{"compound": "SbGa3N4", "space_group": "Pm", "method": "GGA-PBE", "volume [Å³/atom]": 13.2}
{"compound": "WTiSi4", "space_group": "C2/m", "method": "DFT-LDA", "density of states within about 0.2 eV of the Fermi level [states/eV per atom]": 0.316}
{"compound": "rutile TiO₂", "space_group": "P4₂/mnm", "system": "+1.2% biaxial strain in the (100) plane", "method": "GGA-PBE", "calculated band gap [eV]": 1.88, "observed": "unstrained TiO2 (rutile, P42/mnm): band gap = 3.0 eV"}
{"compound": "antifluorite Na₂O", "system": "+2.4% uniaxial strain along [111]", "method": "PET-OMat-S+D3(BJ) (machine-learned potential)", "volume [Å³/atom]": 13.9, "observed": "unstrained Na2O (Fm-3m): volume = 14.25 Å³/atom (diffraction)"}
{"compound": "Re₂Fe₂₁C₆", "space_group": "Fm3̄m", "method": "GGA-PBE", "lattice constant a [Å]": 10.45}
{"compound": "ordered W₀.₅Mo₀.₅O₃", "space_group": "Cmm2", "system": "-3% uniaxial strain along [001]", "method": "r²SCAN", "longest distance from Mo to its first shell of neighbours [Å]": 1.766, "mean transverse strain [%]": 1.347}
{"compound": "PbY₂ZrO₆", "space_group": "R32", "method": "rSCAN", "remark": "doubtful: it includes the strain energy of another functional's geometry", "energy of formation [eV/atom]": -3.09}
{"compound": "magnetite (Fe₃O₄)", "space_group": "Fd3̄m", "system": "+2% uniaxial strain along [001], other dimensions held", "method": "DFT-LDA", "net moment [μB/atom]": 0.57, "observed": "unstrained Fe3O4 (inverse spinel, Fd-3m): saturation moment per atom = 0.586 μB (low temperature)"}
{"compound": "Y₃Sc₂GaN₆", "space_group": "P3m1", "system": "+1.6% biaxial strain in the (11-20) plane", "method": "PW91", "hole mass (harmonic mean over directions) [m_e]": 0.671}
{"compound": "ordered Mg₀.₅Zn₀.₅O", "space_group": "Pmmn", "system": "+1% biaxial strain in the (010) plane", "method": "GGA-PBEsol", "static permittivity": 17.4}
{"compound": "CsCl-type CsI", "space_group": "Pm3̄m", "method": "MS2", "remark": "doubtful: the smearing may have much effect on the result", "transverse speed of sound in a polycrystal [km/s]": 1.026, "elastic Debye temperature [K]": 93.45, "observed": "transverse speed of sound = 1.276 km/s (CsCl type, 286 K, Hill average from single-crystal constants, ultrasonic pulse), Debye temperature = 126 K (from the elastic constants, on a single crystal)"}
{"compound": "CaSn₂ZnO₄", "space_group": "I4mm", "method": "MACE-MPA-0 (machine-learned potential)", "remark": "doubtful: it includes the strain energy of another functional's geometry", "energy of formation [eV/atom]": -1.69}